Simulation summary

With PBEsol, we obtain for a (100) slab of naumannite (silver selenide) (thickness t = 6.7 Å) an electron affinity of 4.71 eV.

With LDA, we obtain for a (11-20)-oriented film of lithium (thickness ≈ 8 Å, Y substituted for the outermost Li) a work function φ of 3.22 eV.

Calculations on ordered Ge₁.₅Si₁.₅N₄ (R-3m, no. 166) with PBEsol yield an E_form of -0.69 eV per atom.

Calculations on a neutral Se-on-S antisite in Zn2SSe (P3m1) (36-atom cell) with PBEsol yield a computed max. energy gap near E_F of 1.494 eV and a computed energy separation between the highest filled and lowest empty states of 1.494 eV.

With optB86b-vdW, we obtain for the (010) TiPtSi₂ surface (Pmc2₁, no. 26) (thickness t = 19.9 Å) (remark: doubtful: it includes the strain energy of another functional's geometry) a specific surface energy of 1.83 J m⁻².

Calculations on the (100) ordered In₀.₄Ga₀.₆As surface (C2, no. 5) (thickness t = 18.5 Å) with PBEsol yield a valence band maximum below the vacuum level of 4.78 eV.

With PBE+D3(BJ), we obtain for the (11-20) surface of BaHgO2 (R-3m) (8.4 Å film) a valence band maximum below the vacuum level of 4.23 eV.

With optB88-vdW+U, we obtain for monoclinic zirconia a computed max. energy gap near E_F of 3.674 eV and a computed energy separation between the highest filled and lowest empty states of 3.674 eV. In the lab, ZrO2 (P21/c) shows a band gap of 5.5 eV.

With rev-vdW-DF2, we obtain for a neutral molybdenum-on-selenium antisite defect (MoSe) (site 1 of 3) in TaMoSe₃Te (P3m1, no. 156) (24-atom supercell) a mean density of states in a window of roughly ±0.4 eV centred on E_F of 0.304 states/eV per atom.

Calculations on bismuth replacing titanium (BiTi) in a sheet of titanium diselenide (25% Bi substitution) with optB88-vdW (remark: doubtful) yield a mean density of states in a window of roughly ±0.4 eV centred on E_F of 0.366 states/eV per atom.

With rev-vdW-DF2, we obtain for selenium replacing phosphorus (SeP) in ordered TaAs₀.₅P₀.₅ (Imm2, no. 44) (1 of 9 replaced) (remark: doubtful: the average over energy may be far from the value at the Fermi level itself, and can even change the other way) a mean density of states in a window of roughly ±0.4 eV centred on E_F of 0.213 states/eV per atom.

With PBEsol, we obtain for ordered Hf₀.₅Zr₀.₅O₂ (I4₁/a, no. 88) a computed max. energy gap near E_F of 4.279 eV and a computed energy separation between the highest filled and lowest empty states of 4.279 eV.